{"formula": "HfTiSSe₃", "sg": "P3m1", "xc": "r2SCAN", "remark": "doubtful", "electronic DOS in a window of about ±0.2 eV centered on the Fermi energy [states/eV per atom]": 0.107}
{"formula": "W2MoGeSi5", "sg": "I4mm", "xc": "PBE", "average volume per atom [Å3/atom]": 14.0}
{"formula": "51R-silicon carbide", "sg": "R3m", "xc": "PBE", "E_form [eV per atom]": -0.27, "experiment": "SiC (phase not stated): formation enthalpy -65.3 kJ/mol, or -0.338 eV/atom (298 K)"}
{"formula": "hafnium niobium aluminum carbide (HfNbAlC)", "sg": "P-3m1", "case": "ε = +3% along [0001], all other strain components zero", "xc": "PBE", "electronic DOS in a window of about ±0.2 eV centered on the Fermi energy [states/eV per atom]": 0.342, "elastic strain energy [meV per atom]": 11.10, "longitudinal stress in uniaxial tension (+) or compression (−) [GPa]": 7.383}
{"formula": "D022 TiAl3", "sg": "I4/mmm", "xc": "EAM (force field)", "remark": "doubtful: it relaxed to a cell whose proportions differ from the given one's by over 8%", "incompressibility [GPa]": 49, "experiment": "bulk modulus 105.6 GPa (tI8, polycrystal, average of single-crystal constants)"}
{"formula": "Mg₄Se₃Te", "sg": "P3m1", "case": "ε = +1.6% along [1-100], all other strain components zero", "xc": "GW (G₀W₀@PBEsol)", "calculated direct band gap [eV]": 2.838}
{"formula": "Al₃P₂As", "sg": "C222", "xc": "PBEsol", "maximum first-shell Al–neighbour separation r_max [Å]": 2.440}
{"formula": "B2 CoTi", "sg": "Pm-3m", "xc": "PBE", "remark": "doubtful", "spin polarisation near the Fermi level [%]": 35.71}
{"formula": "cadmium tin zinc oxide (CdSn₂ZnO₄)", "sg": "Pmm2", "case": "at 6 GPa", "xc": "PBE+D3(BJ)", "electronic DOS in a window of about ±0.2 eV centered on the Fermi energy [states/eV per atom]": 0.115}
{"formula": "gallium tantalate (GaTaO₄)", "sg": "Cmc2₁", "case": "(010) biaxial strain, ε = +2%", "xc": "PBE", "calculated band gap [eV]": 2.50, "experiment": "unstrained GaTaO4 (P2/c): band gap 4.61 eV (powder, diffuse reflectance)"}
{"formula": "potassium tantalum vanadium sulfide (K₂TaVS₆)", "sg": "P4/mmm", "xc": "SevenNet-0 (machine-learned potential)", "E_form [eV per atom]": -0.80}
{"formula": "Li-Pt compound LiPt₇", "sg": "Fm-3m", "xc": "PBEsol", "mass per unit volume [g cm⁻³]": 19.60, "avg. NN distance rNN [Å]": 2.739, "lattice parameter a [Å]": 7.748, "average distance from the Pt site to its 12 nearest neighbors [Å]": 2.739, "experiment": "a = 7.725 Å (diffraction)"}
{"formula": "Mg₂GeSiN₄", "sg": "Pc", "xc": "LDA", "incompressibility [GPa]": 177}
{"formula": "cesium rhenium sulfide (CsReS₄)", "sg": "I4₁/amd", "xc": "PBEsol", "remark": "without LO-TO splitting", "highest optical phonon frequency at Γ [1/cm]": 510}
{"formula": "TlCdVF6", "sg": "P42nm", "xc": "r2SCAN", "net magnetic moment μ [μ_B/atom]": 0.22}
{"formula": "Na₄B₂O₅", "sg": "C2/c", "case": "(100) biaxial strain, ε = +2%", "xc": "PBE", "average volume per atom [Å3/atom]": 12.1, "experiment": "unstrained Na4B2O5 (C2/c): volume 11.42 Å³/atom (diffraction)"}
{"formula": "t-selenium", "xc": "r2SCAN+rVV10", "average volume per atom [Å3/atom]": 26.9, "experiment": "volume 27.26 Å³/atom (diffraction)"}
{"formula": "WSSe", "sg": "P-6m2", "xc": "GFN1-xTB (tight binding)", "average volume per atom [Å3/atom]": 17.9}
{"formula": "NbWS₂Te₂", "case": "free-standing 2D crystal, in-plane strain: -1%, biaxial", "xc": "r2SCAN", "electronic DOS in a window of about ±0.2 eV centered on the Fermi energy [states/eV per atom]": 0.604}
{"formula": "cobalt aluminide (CoAl)", "sg": "Cm", "case": "(010) plane strained biaxially by +2%, remaining dimensions unchanged", "xc": "PBEsol", "electronic DOS in a window of about ±0.2 eV centered on the Fermi energy [states/eV per atom]": 0.882, "spin polarisation near the Fermi level [%]": -31.47, "largest local spin magnetic moment μ_spin [μ_B]": 0.753, "average in-plane stress (tensile positive) [GPa]": 7.193}
{"formula": "2H-silver gallium oxide", "case": "(0001) biaxial strain, ε = -3.6%", "xc": "PBE+D3", "hole conductivity effective mass (directional harmonic mean) [m₀]": 1.236}
{"formula": "cubic cobalt diselenide", "sg": "Pa-3", "xc": "PBEsol", "electronic DOS in a window of about ±0.4 eV centered on the Fermi energy [states/eV per atom]": 0.716}
{"formula": "InGa2N3", "sg": "I-4m2", "case": "+1% uniaxial strain along [001]", "xc": "PBEsol", "lattice parameter a [Å]": 3.270, "unit-cell parameter c [Å]": 14.22, "mass per unit volume [g cm⁻³]": 6.472, "avg. NN distance rNN [Å]": 1.992, "minimum first-shell distance around N [Å]": 1.961, "maximum first-shell N–neighbour separation r_max [Å]": 2.136}
{"formula": "Na₄Br₃Cl", "sg": "Pm-3m", "case": "(001) biaxial strain, ε = +2%", "xc": "MACE-MPA-0 (machine-learned potential)", "average volume per atom [Å3/atom]": 27.5}